Calculated properties

FeSi-type ruthenium monosilicide, platinum substituting for silicon, 1 out of 16 by HSE06 => calculated widest band gap in the vicinity of the Fermi level 0.207 eV, calculated energy gap between occupied and unoccupied states 0.207 eV [lab value: undoped RuSi (P213): band gap = 0.31 eV (activated resistivity)]
Zn2Cd2Se3Te (Pm), thallium substituting for cadmium (next to 4 Se), 25% Tl-doped by HSE06 => calculated widest band gap in the vicinity of the Fermi level 0.342 eV, calculated energy gap between occupied and unoccupied states 0.000 eV
Al3PAs2 (I-4m2) by LDA => calculated widest band gap in the vicinity of the Fermi level 1.338 eV, calculated energy gap between occupied and unoccupied states 1.338 eV
AgInSSe (I212121), Hg substituting for In, 1 in 8 by OFR2 => calculated widest band gap in the vicinity of the Fermi level 0.273 eV, calculated energy gap between occupied and unoccupied states 0.000 eV
SnSr4O6 (R-3c), bismuth substituting for tin, 1 out of 4 by HSE06 => calculated widest band gap in the vicinity of the Fermi level 1.926 eV, calculated energy gap between occupied and unoccupied states 1.133 eV, total magnetic moment per cell 1 μ_B, maximum atom-resolved spin moment 0.154 μ_B
Ga2S2Te (I41md) by HSE06 => calculated widest band gap in the vicinity of the Fermi level 3.055 eV, calculated energy gap between occupied and unoccupied states 3.055 eV
Sn3GeSi6 (Cm) by PBE0 => calculated widest band gap in the vicinity of the Fermi level 1.080 eV, calculated energy gap between occupied and unoccupied states 1.080 eV
AgInTe2 (silver indium telluride) (I-42d), aluminum substituting for indium, 10% Al-doped by HSE06 => calculated widest band gap in the vicinity of the Fermi level 1.079 eV, calculated energy gap between occupied and unoccupied states 1.079 eV [lab value: undoped AgInTe2 (I-42d): band gap = 1.0 eV (bulk)]
Zn2Si2P3As (C2) by WC => calculated widest band gap in the vicinity of the Fermi level 1.102 eV, calculated energy gap between occupied and unoccupied states 1.102 eV
ZnMg3O4 (C2/m) by r2SCAN+D3(BJ)-ATM => calculated widest band gap in the vicinity of the Fermi level 3.108 eV, calculated energy gap between occupied and unoccupied states 3.108 eV
PtLi8O6 (R-3), manganese substituting for lithium (12-fold site), 12.5% Mn-doped by HSE06 => calculated widest band gap in the vicinity of the Fermi level 3.373 eV, calculated energy gap between occupied and unoccupied states 3.373 eV, total magnetic moment per cell 4 μ_B, maximum atom-resolved spin moment 3.372 μ_B
GeS2 (germanium disulfide) (Fdd2), bismuth substituting for sulfur (site 2 of 3), 1 out of 24 by HISS (remark: doubtful) => calculated widest band gap in the vicinity of the Fermi level 1.661 eV [lab value: undoped GeS2 (amorphous): optical gap = 3.07 eV]
Tl3AgTe2 (P21/c), cadmium substituting for thallium (12-fold site), 1 out of 12 by HSE06 => calculated widest band gap in the vicinity of the Fermi level 0.724 eV, calculated energy gap between occupied and unoccupied states 0.000 eV
In5GaP3As3 (Pm), neutral Ga-on-In antisite (site 5 of 5), 24-atom cell by r²SCAN => calculated widest band gap in the vicinity of the Fermi level 0.314 eV, calculated energy gap between occupied and unoccupied states 0.314 eV
orthorhombic barium orthosilicate by r²SCAN => calculated widest band gap in the vicinity of the Fermi level 5.410 eV, calculated energy gap between occupied and unoccupied states 5.410 eV
Mg3BN3 (magnesium boron nitride) (P4/mmm), rhenium substituting for magnesium (4-fold site), 1 out of 24 by PBEsol (remark: doubtful: the moment doesn't fit the electron count, so bands are partly filled on this k-mesh) => calculated widest band gap in the vicinity of the Fermi level 0.538 eV, calculated energy gap between occupied and unoccupied states 0.000 eV